LaHfO₂(AsO₄) (Pbcn) / r2SCAN+rVV10 / enthalpy of formation -3.01 eV/atom
AgCo₂O₄ (P2/c) / HSE / computed minimum vertical gap between the valence and conduction bands 2.24 eV / density ρ 5.76 g cm⁻³
SiO₂ (I-42d) / PBE0 / cell volume per atom 14.2 Å³ per atom; vs experiment: SiO2 (P3121): volume = 12.56 Å³/atom (diffraction)
(0001) RbKBa₅MgFe₄W₂O₁₉ surface (P3m1) / r²SCAN (remark: may be polar) / surface energy γ 0.86 J m⁻²
LiZnP (F-43m) / r²SCAN / modulus of elasticity in shear 57 GPa / Young's modulus 135 GPa
V2Fe4SnGe (P4/mmm) / r²SCAN / cell volume per atom 12.8 Å³ per atom
CoSnO4 (P2/c) / r2SCAN+U+rVV10 / net spin moment 0.00 μB/atom
LaNiInRuO₆ (C2) / r2SCAN+U / net spin moment 0.00 μB/atom